Formula, Symmetry, Case, Functional, Remark, Highest phonon wavenumber at q = 0 (without LO–TO splitting) [cm⁻¹], lab value
RuCo2NiSi8, "R3m, rhombohedral", -, PET-OMat-S (machine-learned potential), without LO-TO splitting, 364, -
rocksalt LaTe, "Fm-3m, cubic", -, PW91, without LO-TO splitting, 146, -
AgGaO2, "P3m1, trigonal", -, r²SCAN, without LO-TO splitting, 769, "AgGaO2 (3-layer polytype, R-3m): highest zone-centre phonon = 674 cm⁻¹ (powder, Raman)"
ReO3-type WO3, -, "-4.5% strain along the [001] axis, no transverse cell relaxation", SevenNet-l3i5 (machine-learned potential), without LO-TO splitting, 818, -
MgGeN2, "R3m, rhombohedral", ε_biax = +0.75% in the (0001) plane, GGA-PBEsol, without LO-TO splitting, 812, -
PbCaTi2O6, "I-42m, tetragonal", -, r²SCAN, without LO-TO splitting, 810, -
cubic BSb, -, -, r²SCAN, without LO-TO splitting, 598, -
NaCdC12, "P6/mmm, hexagonal", -, PET-OMAD-S (machine-learned potential), without LO-TO splitting, 1467, -